First-principles data

crystal  symmetry  system  theory  mean atomic volume [Å3/atom]  expt.
anatase-type stannic oxide  -  -  TPSS  14  SnO2 (P42/mnm): volume 11.92 Å³/atom (diffraction)
BaAu2S2  I4/mmm  -  PBEsol  21  BaAu2S2 (I41/amd): volume 26.10 Å³/atom (293 K, diffraction)
Ti2AlC MAX phase  P63/mmc  +2% (0001) biaxial strain  CHGNet 0.3.0 (machine-learned potential)  14  -
AuIn2  Fm-3m  -  revTPSS  23  volume 22.91 Å³/atom (diffraction)
alpha′-Ag3In  Pm-3m  -  MACE-MPA-0 (machine-learned potential)  19  volume 17.79 Å³/atom (diffraction)
AlBN2  P3m1  -2.4% (10-10) biaxial strain  PBE  8  -
cubic Na3Sb  Fm-3m  -  MS2  26  Na3Sb (P63/mmc): volume 29.48 Å³/atom (diffraction)
HfTiN  Pmn21  -  r2SCAN  14  -